In4Se3S, Cl substituting for S (site 2 of 2) in a sheet, 1 in 4 by HSE06 => calculated largest spacing between adjacent energy levels near the Fermi level 2.005 eV, calculated ε(lowest unoccupied) − ε(highest occupied) 0.000 eV
InGa6N7 in R3 by AM05 => calculated largest spacing between adjacent energy levels near the Fermi level 1.393 eV, calculated ε(lowest unoccupied) − ε(highest occupied) 1.393 eV
LaTiNO2 in I212121 by HSE06 => calculated largest spacing between adjacent energy levels near the Fermi level 2.319 eV, calculated ε(lowest unoccupied) − ε(highest occupied) 2.319 eV
Cd3ZnS2Te2 in Pmm2, P substituting for Te (next to 2 Cd and 2 Zn), 1 in 8 by PBEsol => calculated largest spacing between adjacent energy levels near the Fermi level 0.444 eV, calculated ε(lowest unoccupied) − ε(highest occupied) 0.000 eV
Y4Al4O11 in Pm, neutral aluminum interstitial (Al(i)), supercell of 38 atoms by HSE06 => calculated largest spacing between adjacent energy levels near the Fermi level 1.262 eV, calculated ε(lowest unoccupied) − ε(highest occupied) 1.131 eV, total spin magnetic moment of the cell 1 μB, max. atomic spin moment ms 0.071 μB
rhombohedral LaAlO3 in R-3c, Lu substituting for La, 1 in 8 by r2SCAN+rVV10 => calculated largest spacing between adjacent energy levels near the Fermi level 4.608 eV, calculated ε(lowest unoccupied) − ε(highest occupied) 4.608 eV; vs experiment: undoped LaAlO3 (R-3c): band gap = 5.6 eV (single crystal, optical measurement)
Sn2PtS2Se4 in P3m1, neutral sulfur-on-selenium antisite (S(Se)) (site 3 of 4), supercell of 63 atoms by HSE06 => calculated largest spacing between adjacent energy levels near the Fermi level 0.809 eV, calculated ε(lowest unoccupied) − ε(highest occupied) 0.809 eV
CsGdTe4 in P4/nbm by HISS => calculated largest spacing between adjacent energy levels near the Fermi level 0.764 eV, calculated ε(lowest unoccupied) − ε(highest occupied) 0.764 eV, max. atomic spin moment ms 7.096 μB
InGaN2 in Cc, neutral indium-on-gallium antisite (In(Ga)) (site 1 of 2), supercell of 32 atoms by N12 => calculated largest spacing between adjacent energy levels near the Fermi level 0.641 eV, calculated ε(lowest unoccupied) − ε(highest occupied) 0.641 eV; vs experiment: In0.5Ga0.5N (alloy, wurtzite, P63mc): band gap = 1.75 eV (film, 295 K, optical absorption)
half-Heusler TiPtGe by optB88-vdW => calculated largest spacing between adjacent energy levels near the Fermi level 0.910 eV, calculated ε(lowest unoccupied) − ε(highest occupied) 0.910 eV
stannite Cu2ZnGeS4, molybdenum atom occupying a zinc lattice site (Mo(Zn)), on 1 of 5 sublattice sites by HSE06 => calculated largest spacing between adjacent energy levels near the Fermi level 0.666 eV, calculated ε(lowest unoccupied) − ε(highest occupied) 0.475 eV, total spin magnetic moment of the cell 2 μB, max. atomic spin moment ms 1.175 μB; vs experiment: undoped Cu2ZnGeS4 (stannite, I-42m): band gap = 2.25 eV (300 K, direct)
MgCd2Zn3S6 in P3m1, arsenic atom occupying a sulfur lattice site (As(S)) (site 3 of 6), on 1 of 24 sublattice sites by PBEsol (remark: doubtful: the moment doesn't fit the electron count, so bands are partly filled on this k-mesh) => calculated largest spacing between adjacent energy levels near the Fermi level 0.658 eV, calculated ε(lowest unoccupied) − ε(highest occupied) 0.000 eV